* Ni3S8 (R-3): r2SCAN+rVV10 largest atomic moment 1.09 μB, magnetisation 0.07 T, size of the spin polarisation at Fermi level 27 %, lead of parallel spins over the best other order -26 meV per magnetic atom
* tetragonal Mg4Cd11SnTe16 (I-42m), (312) facet: r²SCAN surface energy 0.38 J/m²
* monoclinic CuGaSeS (Cc): derived from HSE06, and from the study of doping limits (r2SCAN, against HSE06's band edges) span between the two doping limits 1.47 eV
* orthorhombic AgB3O5 (Pna21): r²SCAN formation energy -2.18 eV per atom
* GdNiZn (P-62m): r²SCAN elongation of the equilibrium shape 1, flatness of the equilibrium shape 1.032, share of the equilibrium shape on its main form of face 54 %, mean surface energy of the equilibrium shape 1.26 J/m², formation energy of a 5 nm particle -0.207 eV per atom, sphericity of the equilibrium shape 0.96
* HfV3O9 (Cc): r2SCAN+U calculated band gap once filled with Li 0.78 eV
* trigonal KGd(CO3)2 (P3m1): an estimate of Ce³⁺'s light (PBEsol ΔSCF and a learned potential's force constants) (remark: in a strongly distorted host) estimated Stokes shift of Ce³⁺ 0.28 eV, estimated width of each of Ce³⁺'s two emission bands at 300 K 233 meV
* tetragonal PbSnTe2 (P4/mmm): r2SCANh calculated band gap 0.49 eV
* InSbSe (C2/m): r2SCAN+rVV10 bulk modulus 19 GPa
* tetragonal La2Au5Ge3 (P4mm): r²SCAN density 11.54 g/cm³, energy above competing phases 21 meV/atom, cohesive energy 4.27 eV/atom, states at Fermi level 0.41 per eV per atom
* monoclinic Pd3Au13 (C2/m), (010) facet: r²SCAN work function 5.19 eV
* orthorhombic RaNi2Zn (Pmma): r²SCAN volume 21.7 Å³ per atom
* monoclinic K2(H3PO4)(SeO4) (Pc), (21-2) facet: r²SCAN surface energy 0.25 J/m²
* orthorhombic YZr3N4 (Cmmm): r²SCAN net magnetic moment 0.00 μB per atom
* tetragonal Ta4FeSi (P4/mcc): r²SCAN volume 16.0 Å³ per atom
* orthorhombic YVO3 (Pnma), (121) facet: r²SCAN adsorption energy of whole H2O in the try's functional -1.22 eV
* orthorhombic Ti7Sn3O20 (Cmmm), As-on-Ti substitution (As_Ti): the study of a defect in HSE06 (in r2SCAN's lattice) defect's donor level by HSE06, below the conduction-band bottom 0.55 eV, defect's acceptor level by HSE06, above the valence-band top 2.77 eV, defect's deepest level by HSE06, from the nearer band edge 0.55 eV
* hexagonal CaRh6SiSb3 (P-6m2): r²SCAN formation energy -0.71 eV per atom
* dolomite-type barium titanium borate: r²SCAN formation energy -3.05 eV per atom
* tetragonal YMn2Si2 (I4/mmm), (001) facet: RPBE adsorption energy of H by RPBE -0.22 eV, adsorption energy of N by RPBE -1.27 eV, adsorption energy of H less that of N by RPBE 1.058 eV
* monoclinic ferric sulphate: r2SCAN+U bulk modulus 57 GPa
* tetragonal Pd21Ge8 (I41/a): r²SCAN formation energy -0.47 eV per atom
* orthorhombic perovskite zinc metagermanate, Ca-on-Ge substitution (Ca_Ge): the study of a defect (r2SCAN, against HSE06's band edges, with one trapped carrier's self-interaction removed) defect's formation energy in mid-gap, under the growth that favours it 3.98 eV
* Li4YAs2 (R-3m), (0001) surface: r²SCAN work function 1.97 eV